formula; symmetry; case; measured; method; result
K2SrCd2O4; C2/m, no. 12; -; -; DFT-r2SCAN; enthalpy of formation -1.67 eV per atom
Cs2WS4; Pnma; -; volume = 33.20 Å³/atom (170 K, diffraction); r2SCAN+rVV10; V/N 32.9 Å³ per atom
Th4P3S; R-3m; -; -; DFT-r2SCAN; enthalpy of formation -1.83 eV per atom
Ca3BN3; P4/mmm; -; -; G0W0@HSE06; "lowest direct HSE06+G0W0 bandgap 1.87 eV; smallest vertical gap relative to the band gap Eg, both from HSE06-based G₀W₀ 0.01 eV"
KMgAs; P4/nmm, no. 129; -; -; DFT-r2SCAN; calculated smallest direct gap 1.83 eV
NiVO4; C2/m; -; -; DFT-HSE06; enthalpy of formation -1.77 eV per atom
Y3Ni3Ga8; Cm, no. 8; -; -; DFT-r2SCAN; calculated band-gap energy 0.00 eV
Mn2Fe3Al; Cmmm; (151) surface; -; DFT-r2SCAN; surface energy σ 2.31 J/m2
Cu3ScSe3(0001) surface; R-3, no. 148; -; -; DFT-r2SCAN; surface energy σ 0.31 J/m2
Ag2ZnSiO4; Pc, no. 7; -; -; r2SCAN+rVV10; "mass density 6.06 g/cc; decomposition energy (negative if stable) 10 meV atom⁻¹; cohesive energy (E_coh) 4.66 eV per atom"
Rb4CuSi2O7; P-1, no. 2; -; -; r2SCAN+U; net magnetic moment μ 0.00 μB/atom
Ag6MnF12; R-3; -; -; DFT-r2SCAN; V/N 14.5 Å³ per atom
K2AgF4; P2_1/c, no. 14; -; -; DFT-HSE06; calculated band-gap energy 2.39 eV
Ni5O4(AsO4)2(010) surface; C2/m, no. 12; -; -; DFT-r2SCAN; WF 4.84 eV
NaV2O5; Pmmn; -; optical gap = 0.9 eV (single crystal, 300 K, ellipsometry); PBEsol+DMFT at 600 K, paramagnetic; "DMFT mass renormalization 1.82; Sommerfeld coefficient γ per formula unit from DMFT 9.7 mJ/(mol K²); largest unscreened (instantaneous) local moment along one axis within DMFT 1.52 μB; largest PM-state long-lived site magnetic moment along one axis calculated with DMFT 0.40 μB; PM-state E_gap (DMFT) 0.0 eV"
hexagonal LiBH4; -; -; -; DFT-r2SCAN; net magnetic moment μ 0.00 μB/atom